r²SCAN run on W3ZrS7Se, sheet finished: work function = 5.90 eV
r2SCAN+rVV10 run on Ag₂MgGeSe₄ in Fmm2, no. 42 finished: median energy of the optical transitions = 4.696 eV
PBEsol run on BaLi₂SiO₄ in I4̄2m, no. 121 finished: median energy of the optical transitions = 10.38 eV
r²SCAN run on Hf4PtPd in P4/mmm, +1.5% biaxial strain in the (001) plane finished: volume = 19.3 Å³ per atom
r²SCAN run on filled skutterudite Os₄LaAs₁₂, pressurized to 9 GPa finished: calculated band gap = 0.00 eV; vs measured: Os4LaAs12 (filled skutterudite, Im-3) at ambient pressure: band gap = 0 eV (a metal, no gap)
LAK run on Al₅N₃PAs in R3m, no. 160 (remark: doubtful: it includes the strain energy of another functional's geometry) finished: formation energy = -0.78 eV per atom
PBEsol run on SnS in P2₁/m, no. 11, biaxially strained by +3% in the (010) plane finished: volume = 24.0 Å³ per atom; vs measured: unstrained SnS (Pnma): volume = 24.31 Å³/atom (diffraction)
r²SCAN run on Hg₂PbSSe₂ in P3m1, no. 156 (remark: doubtful) finished: formation energy = -0.28 eV per atom
PBE0@PBE run on TlBa₂PCl₂ in P6̄m2, no. 187, -0.75% strain applied along the [11̄00] axis finished: calculated band gap = 2.02 eV
PBEsol+U run on CuGdOSe in P4/nmm, no. 129 finished: magnetic moment = 1.75 μB per atom
HSE06+D3 run on CH₄N₂Se in Pnma, no. 62, at the lattice parameters of CH₄N₂S finished: mean distance to the nearest neighbour = 1.159 Å, mean distance from the Se site to its first shell of neighbours = 1.863 Å
rev-vdW-DF2 run on MnO₄ in P2/m, no. 10, magnetic moments reversed on every other (010) plane finished: density = 3.780 g/cm³, mean distance to the nearest neighbour = 1.605 Å
SevenNet-0 (machine-learned potential) run on MoSrF₆ in R3̄m, no. 166 (remark: without LO-TO splitting) finished: highest zone-center phonon = 593 cm⁻¹
r²SCAN run on SnCo₂Fe₂ in R3̄m, no. 166 finished: magnetic moment = 1.81 μB per atom
rev-vdW-DF2 run on VOF₃ in Aem2, no. 39 finished: lattice constant b = 8.177 Å, density = 3.243 g/cm³, mean distance to the nearest neighbour = 1.704 Å; vs measured: VOF3 (phase not stated): density = 2.459 g/cm³ (293 K, pycnometry)
r²SCAN run on Sn3CuAu2 in R-3c finished: density of states within about 0.4 eV of the Fermi level = 0.336 states/eV per atom
HSE06 run on BeNaKGeCl₆ in R3, no. 146 finished: volume = 29.4 Å³ per atom
PET-OMat-S+D3(BJ) (machine-learned potential) run on Ga₂O₃ in Pnma, no. 62, +2.25% uniaxial deformation along [100], cell otherwise fixed finished: energy relative to the unstrained cell = 4.807 meV/atom, uniaxial stress, positive in tension = 5.742 GPa
PBEsol run on GeSi4C5 in Cm finished: hole mass (harmonic mean over directions) = 0.469 m_e
AM05 run on Co₃Ge₂S₂ in R3̄m, no. 166 finished: calculated band gap = 0.00 eV
PBEsol run on Hg3S2Te in Cc, Cc order (remark: doubtful: it relaxed to a cell whose proportions differ from the given one's by over 8%) finished: calculated band gap = 0.00 eV
PET-OMAD-S+D3(BJ) (machine-learned potential) run on C₇H₃F₂N in P2₁/m, no. 11 finished: lowest optical phonon at the zone centre (negative if imaginary) = 33.90 cm⁻¹
PET-OMat-S (machine-learned potential) run on Pt₃Ti₂ in Cmcm, no. 63 finished: bulk modulus = 185 GPa
PBEsol run on ZrMgNa₂SeS₃ in C2/m, no. 12, C2/m-type order, 50% pairs of dissimilar atoms finished: formation energy = -1.42 eV per atom